YBi2Cu2O4Se2 (I4/mmm): calculated and measured properties

Debye temperature. Calculations give 294 K with r2SCAN. In the lab it is 239 K (from the low-temperature heat capacity, on a polycrystal).

Volume. Calculations give 16.88 Å³/atom with r2SCAN and 16.56 Å³/atom with r²SCAN+rVV10. In the lab it is 16.58 Å³/atom (diffraction).